Simulation summary

PdZn5, (010) thin film, about 12 Å thick, with Mg for the outermost Zn / GGA-PBEsol (remark: doubtful) / mean density of states in a window of roughly ±0.2 eV centred on EF 0.305 states/eV per atom
Mo5Cr3N8 [P3m1] / PET-OMat-S (machine-learned potential) / Hill shear modulus 190.7 GPa / E_VRH 471.6 GPa / C11 506.6 GPa / C12 160.2 GPa / C13 170.8 GPa / C33 695.3 GPa
tetragonal lead(II) titanate [P4mm] / MACE-MPA-0 (machine-learned potential) / volume 14.4 Å3/atom; vs experiment: volume 12.67 Å³/atom (158 K, diffraction)
Ag2ZnAsSe4 [I-4] / GGA-PBEsol / ΔEf -0.14 eV atom⁻¹
zirconium titanate (ZrTiO4) [I4_1md], (110) surface plane, 7.1 Å film / HSEsol / theoretical smallest direct gap 4.274 eV; vs experiment: bulk ZrTiO4 (alloy, Pbcn): band gap 3.65 eV (diffuse reflectance at room temperature)
Ca2Pt3InGa4 [P-4m2], neutral Ca-on-Ga antisite (site 2 of 3), 30-atom cell / HSE / mean density of states in a window of roughly ±0.4 eV centred on EF 0.360 states/eV per atom
AgCu [R-3m] / r²SCAN / unit cell dimension a 2.773 Å / length of lattice vector c 13.15 Å
RbAlPH [P6_3mc], Sn substituting for P, 1 in 18 / r²SCAN / total magnetic moment per cell 1 Bohr magnetons / maximum spin magnetic moment on a single atom 0.253 Bohr magnetons